Formula & Space group & System & Functional & Remark & Result & measured \\
\hline
ZrVN₂ & P4/mmm & - & MACE-MPA-0 (machine-learned potential) & not the ground state & ΔHf -1.30 eV per atom & - \\
cubic SrRuO3 & Pm-3m & at 10 GPa & DFT (PBEsol) & - & volume per atom 11.4 A^3/atom & SrRuO3 (Pnma) at ambient pressure: volume 12.08 Å³/atom (diffraction) \\
LaErPAs & R3m & +1.5% uniaxial strain along [0001] & DFT (PBE) & - & mean carrier speed at the Fermi energy 1.207 10⁵ m/s; largest single-site spin moment (m_max) 2.725 μB; E(ε) − E(0) 1.434 meV atom⁻¹; uniaxial normal stress (compression negative) 1.173 GPa & - \\
ScPb₂TaO₆ & Pmm2 & +1% biaxial strain in the (001) plane & DFT (PBEsol) & - & lowest Γ-point phonon frequency excluding acoustic modes (imaginary reported as negative) -101.8 cm⁻¹; ⟨ε∞⟩ 6.470; directionally averaged long-wavelength refractive index 2.544 & unstrained ScPb2TaO6 (perovskite): refractive index 2.589 (single crystal, at 457 nm, prism critical angle) \\
Ga2GeSiO7 & Cm & - & DFT (PBEsol) & - & mass density 4.817 g/cc; average distance from each atom to its closest neighbor 1.722 Å; a-axis lattice constant 6.397 Å; b-axis length 8.082 Å; lattice parameter c 4.936 Å; β (conventional cell) 107.9 ° & - \\
ordered Sc₀.₅Ga₀.₅N & P4̄m2 & +4.5% uniaxial strain along [100] & DFT-LDA & - & CBM effective mass 0.32 m_0 & - \\
Hg3Zn5Se8 & P3m1 & - & DFT (PBE) & - & volume per atom 26.2 A^3/atom & - \\
ZrPtP₂Cl₂ & Pm & - & PBE+D3(BJ) & doubtful: the gap is so narrow that the bands may be crossed or inverted & theoretical lowest direct bandgap 0.220 eV & - \\
TiNbSi4 & F222 & -2.25% biaxial strain in the (001) plane & DFT (PBEsol) & - & a-axis lattice constant 4.670 Å; b-axis length 8.059 Å; lattice parameter c 8.657 Å; mass density 5.160 g/cc; average distance from each atom to its closest neighbor 2.536 Å; min. Ti–1NN distance 2.559 Å & - \\
ordered AlP₀.₇₅As₀.₂₅ & Pmm2 & - & HSE06@PBE & - & theoretical lowest direct bandgap 2.128 eV & - \\
GaSc₃O₆ & R3 & - & r2SCAN meta-GGA & - & volume per atom 11.2 A^3/atom & - \\
ordered TiSi₀.₅Ge₁.₅ & P3m1 & - & PET-MAD-S 1.6 (machine-learned potential) & doubtful: it relaxed to a cell whose proportions differ from the given one's by over 8% & ΔHf 0.36 eV per atom & - \\
BaBeS4 & P21/c & - & PET-MAD-S 1.6 (machine-learned potential) & - & lowest Γ-point phonon frequency excluding acoustic modes (imaginary reported as negative) -285.9 cm⁻¹ & - \\
GaBi & P63/mmc & - & DFT-LDA & - & volume per atom 24.9 A^3/atom & - \\
ordered Ta₀.₅Nb₀.₅C & P3̄m1 & - & DFT (PBE) & - & mass density 11.00 g/cc; average distance from each atom to its closest neighbor 2.237 Å; a-axis lattice constant 3.169 Å; lattice parameter c 15.52 Å & - \\
SiSn & Fm-3m & - & DFT (PBEsol) & - & mass density 5.601 g/cc; average distance from each atom to its closest neighbor 2.792 Å; a-axis lattice constant 5.584 Å; shortest interatomic distance involving Sn 2.792 Å & - \\
V₅Ge₃ & I4/mcm & - & DFT (PBEsol) & - & volume per atom 13.4 A^3/atom & V5Ge3 (P63/mcm): volume 14.23 Å³/atom (diffraction) \\
Al₆P₅As & P4̄m2 & on the lattice of Ga6P5As & DFT (PBEsol) & - & theoretical lowest direct bandgap 1.329 eV & - \\
WZrTiS₆ & - & two-dimensional (2D) nanosheet & DFT (PBEsol) & - & vacuum work function 5.55 eV & - \\
Ca₄LaCo₅ & P2₁/m & - & DFT (PBE) & - & largest single-site spin moment (m_max) 1.150 μB & - \\
CdZnGa₄O₈ & F4̄3m & - & DFT (PBE) & doubtful: it includes the strain energy of another functional's geometry & ΔHf -1.68 eV per atom & - \\
beta-manganese monoboride & - & - & PW91 & - & electronic DOS in a window of about ±0.2 eV centered on the Fermi energy 0.509 states/eV per atom; spin polarization P close to the Fermi level 28.22 %; largest single-site spin moment (m_max) 1.923 μB & - \\
scheelite strontium tungstate & - & at 7.5 GPa & rev-vdW-DF2 & doubtful & reciprocal of the direction-averaged inverse hole effective mass 2.230 m_0 & - \\
molybdenum ditelluride & - & two-dimensional (2D) nanosheet & HSE06 hybrid DFT & - & theoretical lowest direct bandgap 1.680 eV & - \\
Hf₃Co₃Ge₂Si & P6̄2m & - & PET-OMat-S (machine-learned potential) & - & ΔHf -0.69 eV per atom & - \\
Hf₂Zr₅CN₆ & Cm & - & DFT (PBEsol) & - & min. Zr–1NN distance 2.262 Å; maximum distance from Zr to its first-shell neighbors 2.328 Å & - \\
Hf2SSe3 & P3m1 & - & GW (G0W0 from PBEsol) & - & theoretical lowest direct bandgap 2.059 eV & Hf2SSe3 (alloy, P-3m1): band gap 1.35 eV (300 K, optical absorption edge) \\
Ni₃SeO₆ & P2₁/c & - & PBE+U & - & magnetization M 0.20 μB/atom & - \\
ordered PtS₁.₅Se₀.₅ & P3m1 & - & rev-vdW-DF2 & - & volume per atom 19.9 A^3/atom & - \\
TaCoAl₂ & Fmmm & +1.6% uniaxial strain along [010] & DFT (PBEsol) & - & maximum distance from Al to its first-shell neighbors 2.752 Å; average lateral strain -0.466 % & - \\
ordered HgCl₀.₅I₀.₅ & I4mm & - & HSE06@PBE & - & theoretical energy band gap 2.51 eV & - \\
La2ScInO6 & P21/c & - & HSEsol & - & theoretical energy band gap 5.89 eV & - \\